{"compound": "B2 CoGa", "space_group": "Pm-3m, #221", "method": "r2SCAN meta-GGA", "volume [Å³ per atom]": 11.7, "measured": "volume 11.92 Å³/atom (diffraction)"}
{"compound": "LuxGd1−xTaO4 (x = 0.875)", "space_group": "P2/c, #13", "system": "random-alloy phase", "method": "r2SCAN meta-GGA", "volume [Å³ per atom]": 12.0}
{"compound": "yttrium(III) chloride (YCl3)", "space_group": "P-31c, #163", "method": "r2SCAN+rVV10", "volume [Å³ per atom]": 29.9, "measured": "YCl3 (C2/m): volume 31.05 Å³/atom (diffraction)"}
{"compound": "FexAl1−xF3 (x = 0.75)", "space_group": "R-3c, #167", "system": "random-alloy phase", "method": "r2SCAN+U", "volume [Å³ per atom]": 12.2}
{"compound": "SnGe2As3", "space_group": "C2/m", "method": "r2SCAN+rVV10", "volume [Å³ per atom]": 25.1}
{"compound": "Y0.75Pr0.25VO3", "space_group": "Pnma", "system": "random alloy", "method": "r2SCAN+U", "volume [Å³ per atom]": 11.5}
{"compound": "CdGexSi1−xAs2 (x = 0.875)", "space_group": "I-42d, #122", "system": "random-alloy phase", "method": "r2SCAN+rVV10", "volume [Å³ per atom]": 24.8}
{"compound": "WxV1−xS2 (x = 0.75)", "space_group": "R3m, #160", "system": "random-alloy phase", "method": "r2SCAN+rVV10", "volume [Å³ per atom]": 17.8}
{"compound": "(MnxCr1−x)2B (x = 0.25)", "space_group": "I4/mcm, #140", "system": "random-alloy phase", "method": "r2SCAN meta-GGA", "volume [Å³ per atom]": 9.3}
{"compound": "Ba6Au2Zn", "space_group": "Fmmm, #69", "method": "r2SCAN+rVV10", "volume [Å³ per atom]": 41.1}
{"compound": "Ga0.208Al1.792O3", "space_group": "C2/m", "system": "random alloy", "method": "r2SCAN meta-GGA", "volume [Å³ per atom]": 9.5}
{"compound": "Sc2BiSe", "space_group": "R-3m, #166", "method": "r2SCAN meta-GGA", "volume [Å³ per atom]": 23.6}
{"compound": "AlxTi1−xN (x = 0.625)", "space_group": "P63mc, #186", "system": "random-alloy phase", "method": "r2SCAN meta-GGA", "volume [Å³ per atom]": 10.9}
{"compound": "In2GaPaBr8", "space_group": "P2/m, #10", "method": "r2SCAN+rVV10", "volume [Å³ per atom]": 36.9}
{"compound": "MgxZn1−xSiAs2 (x = 0.233)", "space_group": "I-42d, #122", "system": "random-alloy phase", "method": "r2SCAN meta-GGA", "volume [Å³ per atom]": 21.9}
{"compound": "V0.25Mg0.75B2", "space_group": "P6/mmm", "system": "random alloy", "method": "r2SCAN meta-GGA", "volume [Å³ per atom]": 9.0}
{"compound": "CaCeGeO5", "space_group": "C2/c, #15", "method": "r2SCAN meta-GGA", "volume [Å³ per atom]": 14.7}
{"compound": "AgCuGa2O4", "space_group": "P-6m2, #187", "method": "r2SCAN meta-GGA", "volume [Å³ per atom]": 11.4}
{"compound": "Cr2Ga0.75Al0.25C", "space_group": "P63/mmc, #194", "system": "random-alloy phase", "method": "r2SCAN meta-GGA", "volume [Å³ per atom]": 11.8}
{"compound": "Pb0.255Ca0.745S", "space_group": "Fm-3m", "system": "random alloy", "method": "r2SCAN+rVV10", "volume [Å³ per atom]": 23.8}
{"compound": "Sc2Te0.312Se2.688", "space_group": "Fddd, #70", "system": "random-alloy phase", "method": "r2SCAN+rVV10", "volume [Å³ per atom]": 24.4}
{"compound": "ZrGe1−xSix (x = 0.25)", "space_group": "Pnma, #62", "system": "random-alloy phase", "method": "r2SCAN meta-GGA", "volume [Å³ per atom]": 18.5}
{"compound": "BaSiO3", "space_group": "P212121", "method": "r2SCAN meta-GGA", "volume [Å³ per atom]": 16.1}
{"compound": "Sb", "space_group": "Im-3m", "method": "r2SCAN+rVV10", "volume [Å³ per atom]": 26.5, "measured": "Sb (R-3m): volume 30.20 Å³/atom (diffraction)"}
{"compound": "Sr2Mg0.75Ca0.25WO6", "space_group": "I4/m, #87", "system": "random-alloy phase", "method": "r2SCAN meta-GGA", "remark": "The cell didn't keep the structure that is given, since the atoms of one kind of site moved 0.30 Å together, so its values are those of a distorted form", "volume [Å³ per atom]": 12.8}
{"compound": "Ni1−xPdx (x = 0.254)", "space_group": "Fm-3m, #225", "system": "random-alloy phase", "method": "r2SCAN meta-GGA", "volume [Å³ per atom]": 11.8}
{"compound": "BaHfN2", "space_group": "P4/nmm, #129", "method": "r2SCAN meta-GGA", "volume [Å³ per atom]": 17.9}
{"compound": "Sc5Ge2.25Ga0.75", "space_group": "P63/mcm", "system": "random alloy", "method": "r2SCAN meta-GGA", "volume [Å³ per atom]": 20.3}
{"compound": "Na3Tm2InSe6", "space_group": "C2/m, #12", "method": "r2SCAN+rVV10", "volume [Å³ per atom]": 24.2}
{"compound": "Sr3(BO3)P", "space_group": "P63/mmc, #194", "method": "r2SCAN meta-GGA", "volume [Å³ per atom]": 19.1, "measured": "volume 19.02 Å³/atom (diffraction)"}
{"compound": "orthorhombic strontium hafnate", "space_group": "Pnma, #62", "method": "r2SCAN meta-GGA", "volume [Å³ per atom]": 13.7}
{"compound": "La5B2N6", "space_group": "C2/m, #12", "method": "r2SCAN meta-GGA", "volume [Å³ per atom]": 15.6, "measured": "volume 15.60 Å³/atom (diffraction)"}